Calculated properties

DFT-HSE06 predicts that tetragonal Ni2Cu2Al3 (space group I4mm) ((001) biaxial strain, ε = +2.4%) has a volume per atom of 12 Å³/atom.
DFT-PBEsol predicts that monoclinic W2Mo2P5As3 (space group Cm) (under 1.5 GPa pressure) has a volume per atom of 15 Å³/atom.
DFT-PBEsol predicts that trigonal ordered CdSe0.5Te0.5 (space group P3m1) has a volume per atom of 31 Å³/atom.
DFT-PBEsol gives tetragonal V5RuGe2 (space group P-4m2) (-0.8% [100] uniaxial strain) a volume per atom of 13 Å³/atom.
MACE-MPA-0 (machine-learned potential) predicts that α-chromium metal has a volume per atom of 12 Å³/atom. As measured, it has a volume of 11.99 Å³/atom (diffraction).
DFT-r2SCAN predicts that tetragonal ZrPt2Cu (space group I4/mmm) has a volume per atom of 16 Å³/atom.
SevenNet-l3i5 (machine-learned potential) predicts that orthorhombic Mg2Hg2S3Te (space group Pmmm) has a volume per atom of 22 Å³/atom.
DFT-r2SCAN predicts that cubic Mg6TiO8 (space group Fm-3m) (+1% [001] uniaxial strain) has a volume per atom of 10 Å³/atom.
DFT-PBEsol gives trigonal praseodymium oxysulfide (space group P-3m1) a volume per atom of 17 Å³/atom.
DFT-PBEsol gives tetragonal NbCo4Ru5 (space group P4/mmm) a volume per atom of 13 Å³/atom.
rVV10 gives C10H8BrN3O2 (space group P21/m) a volume per atom of 11 Å³/atom. Experiment gives it a volume of 11.25 Å³/atom (295 K, diffraction).
SCAN+rVV10 predicts that In2B3N5 (space group I-4m2) has a volume per atom of 9 Å³/atom.
DFT-PBEsol predicts that tetragonal Ge2SiN4 (space group I-42d) has a volume per atom of 11 Å³/atom.
DFT-r2SCAN gives orthorhombic Ge5Si4C (space group Imm2) a volume per atom of 19 Å³/atom.
PET-OMAD-S (machine-learned potential) predicts that Nb7Co6 (space group R-3m) (-1% uniaxial strain along [1-100]) has a volume per atom of 14 Å³/atom.
DFT-r2SCAN gives corundum-type vanadium(III) oxide (space group R-3c) ((11-20) biaxial strain, ε = +0.5%) a volume per atom of 10 Å³/atom. In the lab, unstrained V2O3 (R-3c) shows a volume of 9.91 Å³/atom (diffraction).
DFT-PBEsol predicts that monoclinic CuAl6 (space group C2/m) (under 5 GPa pressure) has a volume per atom of 15 Å³/atom.
PET-OMat-S (machine-learned potential) predicts that cubic Ti8V3CrIr4 (space group Pm-3m) has a volume per atom of 15 Å³/atom.
DFT-r2SCAN gives tetragonal Sn5SSe3Te (space group I4mm) a volume per atom of 28 Å³/atom.
DFT-PBEsol predicts that K2AgMnBr6 (space group C2/m) (spins alternating (001) planes) has a volume per atom of 29 Å³/atom.
DFT-HSE06 predicts that Ta2TiMoSi4 (space group Pmm2) (+1% uniaxial strain along [010]) has a volume per atom of 15 Å³/atom.
PET-MAD-S 1.6 (machine-learned potential) predicts that antifluorite dimagnesium carbide has a volume per atom of 13 Å³/atom.
SOGGA11 gives orthorhombic Ta2NiPt (space group Pmm2) (under 2 GPa pressure) a volume per atom of 16 Å³/atom.
rVV10 predicts that triclinic C18H10F3NO6S4 (space group P-1) (under 1 GPa pressure) has a volume per atom of 11 Å³/atom. Experiment gives C18H10F3NO6S4 (P-1) at ambient pressure a volume of 11.74 Å³/atom (300 K, diffraction).